Computed values

RPBE gives alpha-stannous sulfide [#62] a static dielectric constant of 17.7. In experiments on SnS (Pnma), the static permittivity is 32 (orthorhombic, distorted NaCl).
PBE0 gives kotoite (trimagnesium diborate) a static dielectric constant of 7.2. In experiments on it, the static permittivity is 7.2 (powder, microwave dielectric measurement).
PBE0 gives monoclinic zinc tungsten oxide a static dielectric constant of 18.1. When it is measured, the static permittivity is 15 (microwave permittivity).
HSE gives strontium gallium sulfide [#70] a static dielectric constant of 8.7. In the lab, it shows a static permittivity of 14 (orthorhombic).
r²SCAN predicts that åkermanite (dicalcium magnesium disilicate) has a static dielectric constant of 10.7. As measured, it has a static permittivity of 11.7 (in the basal plane, 295 K, capacitance).
r²SCANh predicts that yttrium indate [#185] has a static dielectric constant of 12.3. Experimentally, it has a static permittivity of 10 (hexagonal, 298 K, impedance analysis).
r²SCAN predicts that cubic barium zirconium oxide has a static dielectric constant of 52.7. Experimentally, it has a static permittivity of 40 (cubic perovskite, ceramic, 10 K, dielectric spectroscopy).
RPBE predicts that Mn2BiO5 [#55] has a static dielectric constant of 32.4.
HSEsol gives V4Ba3O13 [#15] a static dielectric constant of 9.8. Measurements on it find a static permittivity of 9.6 (polycrystal, microwave dielectric measurement).
HSEsol predicts that VMgLiO4 [#63] has a static dielectric constant of 8.9. In experiments on VMgLiO4 (Cmcm), the static permittivity is 9.1 (microwave dielectric measurement).
PBE+D3 gives orthorhombic lead hafnium oxide [#55] a static dielectric constant of 91.9. When it is measured, the static permittivity is 390 (300 K, at 100 kHz).
HSE06+D3 predicts that aluminium molybdate [#14] (remark: D3 may have made this false) has a static dielectric constant of 6.7.
GGA-PBE gives fluorite-type strontium dichloride [#225] a static dielectric constant of 8.6. Experiment gives SrCl2 (Fm-3m) a static permittivity of 9.19 (298 K).
PBE+D3 predicts that orthorhombic copper metagermanate has a static dielectric constant of 8.9.
r²SCAN+D4 predicts that CsCl-type thallium monobromide has a static dielectric constant of 54.3. Experiment gives TlBr (Pm-3m) a static permittivity of 30 (298 K, dielectric measurement).
GGA-PBE gives LiAlPO5H [#2] a static dielectric constant of 7.6.
BLYP predicts that ZnTe [F-43m] has a static dielectric constant of 13.8. Experiment gives ZnTe (F-43m) a static permittivity of 10 (cubic, unclamped).
B3LYP gives rock-salt europium sulphide a static dielectric constant of 14.4. When EuS (Fm-3m) is measured, the static permittivity is 11.1.
GGA-PBEsol predicts that thortveitite-type dimanganese diphosphate has a static dielectric constant of 11.6. Measurements on Mn2P2O7 (C2/m) find a static permittivity of 7.34 (powder, microwave dielectric measurement).
HSEsol predicts that β-gallium monosulfide [#194] has a static dielectric constant of 7.5. Experimentally, GaS (P63/mmc) has a static permittivity of 8.63 (average over crystal directions).
GGA-PBE gives spinel cadmium selenochromite a static dielectric constant of 15.3. In the lab, it shows a static permittivity of 14.9 (spinel, 80 K).
HSE gives LiBaF3 [Pm-3m] a static dielectric constant of 16.2. In the lab, it shows a static permittivity of 11.71 (cubic).
revPBE predicts that scheelite-type NaIO4 [I41/a] has a static dielectric constant of 13.8. Experiment gives NaIO4 (I41/a) a static permittivity of 6.3 (scheelite structure, polycrystal, 298 K).
DFT-LDA gives γ-copper monoiodide a static dielectric constant of 7.7. Experiment gives CuI (F-43m) a static permittivity of 6.5 (experimental value quoted from Hanson et al.).
DFT-LDA gives scheelite strontium tungsten oxide [#88] a static dielectric constant of 9.5. As measured, it has a static permittivity of 8.1 (scheelite, ceramic, microwave frequency).
revPBE gives monocalcium gallate [#33] a static dielectric constant of 12.4. In the lab, CaGa2O4 (phase not stated) shows a static permittivity of 10.6 (ceramic, microwave frequency, sintered at 1275 C).
r²SCAN+rVV10 gives rock-salt potassium bromide a static dielectric constant of 4.6. As measured, KBr (Fm-3m) has a static permittivity of 4.78 (bulk).
PBEsol+U predicts that chromium sesquioxide [#167] (remark: on the crystal relaxed again in that, with a U of 2.8 eV on Cr) has a static dielectric constant of 11.2. When it is measured, the static permittivity is 12.
GGA-PBEsol predicts that double perovskite NbInCa2O6 has a static dielectric constant of 29.0. Experimentally, Ca(In0.5Nb0.5)O3 (alloy, perovskite) has a static permittivity of 30 (ceramic, microwave frequency).
RPBE gives cubic scandium(III) fluoride a static dielectric constant of 9.7.
r²SCAN predicts that plumbous oxide [#129] has a static dielectric constant of 14.5. When it is measured, the static permittivity is 25.9 (tetragonal, 298 K).
r²SCAN+D3 gives gamma-copper monobromide a static dielectric constant of 7.0. As measured, CuBr (F-43m) has a static permittivity of 8 (zincblende, 298 K).